Computed values

Crystal  Symmetry  Case  Theory  Remark  Volume [Å³ per atom]  experiment
Co9Fe  P-6m2  -  DFT-PBE  -  10.9  -
Ti2CTe2  I4/mmm  at 6 GPa  PBE+D3(BJ)  -  19.2  -
B20 RhSi  P2_13  -  DFT (r2SCAN)  -  12.8  RhSi (P21/c): volume 13.04 Å³/atom (diffraction)
Cs2CuF6  Fm-3m  -  DFT-PBE  -  21.1  volume 19.41 Å³/atom (diffraction)
WVNbS8  Cm  at 2 GPa  rev-vdW-DF2  -  24.9  -
Fe4NiZnO8  R3m  -  SevenNet-0 (machine-learned potential)  -  11.0  -
GaIn2As3  P6_3mc  -0.5% biaxial strain in the (0001) plane  DFT-PBE  -  27.5  -
Ru  Fm-3m  -  DFT (r2SCAN)  -  13.6  Ru (P63/mmc): volume 13.55 Å³/atom (diffraction)
MoHfSi2  Pmm2  -  SevenNet-l3i5 (machine-learned potential)  doubtful: it relaxed to a cell whose proportions differ from the given one's by over 8%  16.4  -
Ni4ErP4  I4/m  -  DFT-PBE  -  13.6  -
TlCu3O2  R-3m  -  DFT-PBE  -  17.6  -
GaAl3As4  Amm2  +3% uniaxial strain along [100]  DFT-PBEsol  -  23.1  -